{"compound": "Mg4RbSb3", "space_group": "P4/mmm, #123", "system": "uniaxially strained by +1% along [001], zero transverse strain", "method": "mTASK", "electron effective mass m* [mₑ]": 0.41}
{"compound": "Mg2CuInS4", "space_group": "I-42m", "method": "r2SCAN-L", "volume per atom [Å³ per atom]": 21.8}
{"compound": "ZrHfB4", "space_group": "P6/mmm, #191", "system": "(10-10)-plane biaxial strain: -1%", "method": "r²SCAN", "c [angstrom]": 6.963, "ρ_calc [g/cm^3]": 8.738, "mean nearest-neighbour distance [angstrom]": 2.041, "smallest first-neighbour distance of boron [angstrom]": 1.806, "maximum distance from B to its first-shell neighbors [angstrom]": 1.827, "strain perpendicular to the (10-10) plane [%]": 0.310}
{"compound": "Ca3Ga4Si2", "space_group": "C2/m", "system": "+1% uniaxial strain along [100]", "method": "GAM", "computed band gap Eg [eV]": 0.00}
{"compound": "delafossite CoPdO2", "system": "-2% uniaxial strain parallel to [0001]", "method": "LDA", "DOS within ~0.2 eV of EF [states/eV per atom]": 0.207, "mean Fermi velocity ⟨vF⟩ [10⁵ m/s]": 4.264}
{"compound": "GaAlOs4La4", "space_group": "C2, #5", "method": "PBEsol", "heat of formation [eV per atom]": -0.21}
{"compound": "CdSiP2", "space_group": "I-42d", "system": "-2.4% uniaxial strain along [110]", "method": "GW (G0W0 from r2SCAN)", "computed smallest direct gap [eV]": 2.117, "expt.": "unstrained CdSiP2 (chalcopyrite, I-42d): smallest direct gap = 2.75 eV (300 K, A, B, C transitions unresolved, electroreflectance)"}
{"compound": "Mg2BaSi2O7", "space_group": "C2/c, #15", "system": "+2% uniaxial strain parallel to [100]", "method": "r²SCAN", "minimum optical phonon frequency ω_min at the Γ point (imaginary modes negative) [1/cm]": 57.79, "mean high-frequency relative permittivity": 2.727, "long-wavelength index of refraction (isotropic average)": 1.651}
{"compound": "MnPd8", "space_group": "I4/mmm", "system": "-0.5% biaxial strain in the (110) plane", "method": "HSE12", "computed band gap Eg [eV]": 0.00}
{"compound": "Al3Ni2Co3Ti2", "space_group": "P4mm, #99", "method": "PBEsol", "volume per atom [Å³ per atom]": 12.0}
{"compound": "Ga2CdS2Se2", "space_group": "P1, #1", "method": "PBEsol", "shear modulus (VRH average) [GPa]": 21.35, "Young's modulus (Voigt–Reuss–Hill average) [GPa]": 54.07, "ν_VRH": 0.266, "aggregate compressional wave velocity VP [km s⁻¹]": 3.763, "vt (polycrystal) [km s⁻¹]": 2.123}
{"compound": "Cs2LiVI6", "space_group": "P-3m1", "system": "+1% uniaxial strain along [0001]", "method": "HSE06", "maximum site-projected spin moment [μ_B]": 1.990}
{"compound": "D019 AlTi3", "system": "+2.4% biaxial strain in (10-10), no Poisson relaxation", "method": "HSE06", "E(ε) − E(0) [meV per atom]": 16.25, "avg. in-plane stress (+ = tension) [GPa]": 6.332}
{"compound": "Li2Ba2SbBi", "space_group": "P-6m2", "method": "WC", "remark": "doubtful: it includes the strain energy of another functional's geometry", "heat of formation [eV per atom]": -0.92}
{"compound": "CdGeP2", "space_group": "P-4m2, #115", "method": "mTASK", "computed smallest direct gap [eV]": 0.639, "expt.": "CdGeP2 (chalcopyrite, I-42d): band gap = 1.72 eV (300 K, direct, undoped)"}
{"compound": "D03 AlFe3", "system": "-0.75% uniaxial strain parallel to [110]", "method": "LDA", "mL (most magnetic element) [μ_B]": 0.037, "E(ε) − E(0) [meV per atom]": 0.606, "uniaxial tensile stress (negative in compression) [GPa]": -1.895}
{"compound": "Al3Cu8CoTi4", "space_group": "P4/mmm, #123", "system": "under 8 GPa pressure", "method": "PBEsol+DMFT", "maximum long-time d-shell magnetic moment in the paramagnetic phase [μ_B]": 0.738, "highest instantaneous on-site magnetic moment of the d electrons [μ_B]": 1.692, "quasiparticle mass enhancement": 1.536}
{"compound": "WAu3", "space_group": "Pmmn", "method": "EAM (force field)", "volume per atom [Å³ per atom]": 17.5}
{"compound": "AlCoRh", "space_group": "Fmmm, #69", "method": "OFR2", "magnetic moment per atom [μ_B/atom]": 0.62}
{"compound": "alpha-NbO2", "space_group": "I41/a, #88", "method": "MACE-MPA-0 (machine-learned potential)", "incompressibility [GPa]": 210, "expt.": "bulk modulus = 235.8 GPa (tetragonal, 298 K, adiabatic, Hill average from single-crystal constants, ultrasonic pulse)"}
{"compound": "ZrTe", "space_group": "P-6m2, #187", "system": "-1.5% uniaxial strain parallel to [1-100]", "method": "r²SCAN", "volume per atom [Å³ per atom]": 24.1, "expt.": "unstrained ZrTe (P-6m2): volume = 23.68 Å³/atom (diffraction)"}
{"compound": "1T-TaS2", "system": "+2% uniaxial strain parallel to [11-20]", "method": "LAK", "DOS within ~0.2 eV of EF [states/eV per atom]": 0.511, "mean Fermi velocity ⟨vF⟩ [10⁵ m/s]": 5.345}
{"compound": "FeScGe", "space_group": "I4/mmm, #139", "system": "in the ferromagnetic phase", "method": "AM05", "DOS within ~0.4 eV of EF [states/eV per atom]": 0.645, "maximum site-projected spin moment [μ_B]": 0.001, "expt.": "FeScGe (P-62m): ordered moment = 0.53 μB (for Fe, at 4 K, by neutron diffraction, on a single crystal)"}
{"compound": "Cu2Ba2PAs", "space_group": "P-6m2, #187", "system": "(10-10)-plane biaxial strain: +3%", "method": "r²SCAN", "volume per atom [Å³ per atom]": 25.3}